First-principles data

GGA-PBEsol predicts that LiP3O8 in C2/m has a 193 nm refractive index of 1.965, a k at 193 nm of 0.136 and a mean long-wavelength refractive index of 1.625.
r²SCAN predicts that ZrPtSi in Pnma (+1% uniaxial strain along [001]) has a V/N of 16.4 Å3/atom. As measured, unstrained ZrPtSi (Pnma) has a volume of 16.17 Å³/atom (295 K, diffraction).
GGA-PBEsol predicts that MnPdNiGa in I-4m2 has a V/N of 12.9 Å3/atom.
r²SCAN predicts that Ca2GeO4 (calcium orthogermanate) in P21/c has a V/N of 13.1 Å3/atom. As measured, Ca2GeO4 (Pnma) has a volume of 14.46 Å³/atom (295 K, diffraction).
GGA-PBEsol predicts that Fe2Pt3Pd2 in C2/m has an average of the 12 shortest interatomic distances from the Pd site of 2.716 Å.
GGA-PBEsol predicts that Ag2O3 (silver(III) oxide) in Fdd2 (+2% biaxial strain in the (100) plane) has a direction-averaged hole mass mh (harmonic mean) of 2.946 m0, an energy difference ΔE with respect to the unstrained lattice of 4.446 meV per atom and a mean in-plane normal stress in the tension-positive convention of 3.122 GPa.
LDA predicts that CsAgS3 in C2/c (-1% biaxial strain in the (001) plane) has a calculated minimum vertical band gap of 1.661 eV.
GGA-PBEsol predicts that Ti4Co5Al in P4/mmm has a D(E) averaged from about 0.2 eV below to about 0.2 eV above EF of 1.005 states/eV per atom, a near-EF spin polarization of 1.10 % and a maximum site-projected spin moment of 0.690 μ_B.
DD-PBE0 predicts that C10H4F2O2S in Pnma (at 6 GPa) has a calculated energy gap of 4.87 eV.
GGA-PBEsol predicts that CuAgSi4Sb6 in Cm has an E_form of 0.19 eV/atom.
r²SCAN predicts that Ti2CoSb in P21/m has a Debye temperature from elastic wave velocities of 384.8 K.
r²SCAN predicts that InGaAl4P2As4 in C2/m has a D(E) averaged from about 0.4 eV below to about 0.4 eV above EF of 0.354 states/eV per atom.